Calculated properties

L10 NiCu (P4/mmm), -0.8% biaxial strain in the (001) plane by DFT (r2SCAN) => Fermi velocity averaged over the Fermi surface 3.309 10⁵ m/s, E(ε) − E(0) 0.700 meV/atom, mean in-plane stress (negative in compression) -1.501 GPa
YGaAl₂N₄ (Pmm2, #25) by DFT-PBEsol => volume 10 Å³/atom
RbLaSn₂O₆ (P4/mmm, #123), +1.5% biaxial strain in the (100) plane, other dimensions held by DFT-PBEsol (remark: doubtful) => harmonic average of the effective mass of holes over crystal directions 2.658 mₑ, E(ε) − E(0) 6.441 meV/atom
ordered NiGe₀.₁₂₅Si₀.₈₇₅ (Cm, #8), -1.6% biaxial strain in the (001) plane by DFT-PBEsol => volume 12 Å³/atom
CdSn₂O₅ (Cmcm, #63) by PET-OMat-S (machine-learned potential) => volume 15 Å³/atom
Ga₄Cl₇ (R3̄m, #166) by DFT-PBEsol => effective mass of electrons 0.66 mₑ
MnFeCo₃Pd₃ (P4mm, #99), +1.6% biaxial strain in the (001) plane, other dimensions held by MACE-MPA-0 (machine-learned potential) => E(ε) − E(0) 6.471 meV/atom, mean in-plane stress (negative in compression) 4.676 GPa
AuZn₃ (Pm3̄m, #221) by DFT-PBE (remark: without LO-TO splitting) => highest-frequency Γ mode without LO–TO splitting 166 cm-1
rock-salt LaSe (Fm3̄m, #225) by PET-OMAD-S (machine-learned potential) => bulk modulus 86 GPa; vs measured: bulk modulus = 74 GPa (powder, synchrotron X-ray diffraction in a diamond anvil cell)
PbTe (Pm3̄m, #221) by MACE-MPA-0 (machine-learned potential) => volume 32 Å³/atom; vs measured: PbTe (Fm-3m): volume = 33.90 Å³/atom (diffraction)
ordered Ga₀.₈₇₅Al₀.₁₂₅As (Cm, #8), +2% biaxial strain in the (100) plane, other dimensions held by GFN1-xTB (tight binding) => E(ε) − E(0) 7.696 meV/atom, mean in-plane stress (negative in compression) 2.488 GPa
RuCuAl₄ (P4/mmm, #123) by MACE-MPA-0 (machine-learned potential) (remark: without LO-TO splitting) => highest-frequency Γ mode without LO–TO splitting 368 cm-1
Na₂CoTi₃O₈ (R3, #146) by DFT (r2SCAN) => max. atomic spin moment m_s 2.620 μB
MgBeSe₂ (P6₃mc, #186) by DFT-PBEsol => harmonic average of the effective mass of holes over crystal directions 0.524 mₑ
RbBr (Fm3̄m, #225), on the lattice of KBr by GW (G0W0@PBE) => calculated smallest valence-to-conduction band gap at the same k-point 6.928 eV; vs measured: unstrained RbBr (Fm-3m): band gap = 7.2 eV
PbMgS₂ (R3̄m, #166) by MACE-MPA-0 (machine-learned potential) => bulk modulus 60 GPa